DFT results

formula & symmetry & system & theory & remark & result & expt. \\
\hline
tetragonal HfCoNiSi$_2$ & I$\bar{4}$m2, No. 119 & +1% uniaxial strain along [110] & PBEsol & - & net spin moment 0.11 μB per atom & - \\
Li3VO4 & Pnma & -3% uniaxial strain along [001] & r2SCAN & - & a 10.91 Å; lattice constant b 6.337 Å; lattice parameter c 4.896 Å; mass density 2.663 g cm⁻³; mean nearest-neighbor separation 1.797 Å; minimum distance from O to its nearest neighbors 1.714 Å & - \\
orthorhombic BiP$_3$Se$_2$Te$_4$ & Imm2, No. 44 & at 4 GPa & vdW-DF-C09 & - & D(E) averaged from about 0.2 eV below to about 0.2 eV above E$_F$ 0.521 states/eV per atom & - \\
monoclinic InScN$_2$ & Cm, No. 8 & - & PET-OMAD-S (machine-learned potential) & without LO-TO splitting & highest optical phonon frequency at Γ 602 cm⁻¹ & - \\
hexagonal YH$_2$Cl & P6/mmm, No. 191 & - & PBEsol & - & elastic modulus C$_{44}$ 2.20 GPa; ν$_{VRH}$ 0.342 & - \\
cubic InGa & Pm$\bar{3}$m, No. 221 & - & PBEsol+SOC & - & D(E) averaged from about 0.2 eV below to about 0.2 eV above E$_F$ 0.437 states/eV per atom; average electron speed at the Fermi level 14.24 10⁵ m/s & - \\
rhombohedral Li$_2$TaNbO$_6$ & R3, No. 146 & +0.75% biaxial strain in the (10-10) plane & RPBE & doubtful & harmonic mean of the directional hole effective masses 1.899 m_0 & - \\
cubic Os$_3$Ga & Fm$\bar{3}$m, No. 225 & - & vdW-DF-C09 & doubtful: it includes the strain energy of another functional's geometry & E$_f$ 0.50 eV/atom & - \\
rutile SnO2 & P42/mnm & - & RPBE & - & volume per atom 12.9 Å^3/atom & volume 11.97 Å³/atom (diffraction) \\
B8 baria & - & -2.4% uniaxial strain along [1-100] & LDA & doubtful & harmonic mean of the directional hole effective masses 0.905 m_0 & - \\
trigonal VSnS$_3$Se & P3m1, No. 156 & -3.6% uniaxial strain along [1-100], other dimensions held & PBE+D3(BJ) & - & maximum local spin moment 1.170 μB; energy difference ΔE with respect to the unstrained lattice 10.13 meV atom⁻¹; uniaxial stress (+ tensile, − compressive) -4.533 GPa & - \\
orthorhombic In$_3$N$_2$Sb & Imm2, No. 44 & - & PBEsol & - & volume per atom 20.0 Å^3/atom & - \\
orthorhombic InGa$_2$Al$_2$P$_5$ & Imm2, No. 44 & -3.6% biaxial strain in the (010) plane, other dimensions held & GFN1-xTB (tight binding) & - & energy difference ΔE with respect to the unstrained lattice 33.91 meV atom⁻¹; mean in-plane stress (negative in compression) -7.219 GPa & - \\
orthorhombic LiAlNb$_2$O$_6$ & Pmm2, No. 25 & at 6 GPa & PBEsol & - & volume per atom 10.8 Å^3/atom & - \\
monoclinic SiGe & Cm, No. 8 & +2.4% biaxial strain in the (001) plane & PBE0@PBE & - & calculated smallest direct gap 1.721 eV & - \\
VAsBr & - & ultrathin sheet, on the lattice of TaAsBr & MS2 & - & calculated energy band gap 0.00 eV & - \\
monoclinic MnHgSe$_2$ & Cm, No. 8 & +3% uniaxial strain along [001], other dimensions held & SevenNet-0+D3(BJ) (machine-learned potential) & - & energy difference ΔE with respect to the unstrained lattice 5.181 meV atom⁻¹; uniaxial stress (+ tensile, − compressive) 2.086 GPa & - \\
monoclinic FeCo$_2$Te$_4$ & C2/m, No. 12 & - & PBE & - & mass density 8.181 g cm⁻³; mean nearest-neighbor separation 2.565 Å; a 12.52 Å; lattice constant b 3.864 Å; lattice parameter c 6.662 Å; β angle of the conventional unit cell 120.5 degrees & - \\
monoclinic La$_5$YO$_9$ & Cm, No. 8 & -1.2% biaxial strain in the (010) plane & PBEsol & - & volume per atom 15.3 Å^3/atom & - \\
tetragonal KCsClI & P4/mmm, No. 123 & at 1 GPa & PBEsol+D3 & - & calculated smallest direct gap 4.006 eV & - \\
hexagonal NbW$_2$C$_3$ & P6$_3$/mmc, No. 194 & - & PW91 & doubtful & D(E) averaged from about 0.4 eV below to about 0.4 eV above E$_F$ 0.306 states/eV per atom & - \\
CaTlGaN2 & Cm & - & PET-OMat-S (machine-learned potential) & - & E$_f$ -0.20 eV/atom & - \\
indium monobromide (InBr) & - & ultrathin sheet & LDA & - & conduction-band effective mass 0.26 m_0 & - \\
orthorhombic InAl$_3$P$_2$As$_2$ & Pmm2, No. 25 & - & PBE & - & static dielectric constant 12.1 & - \\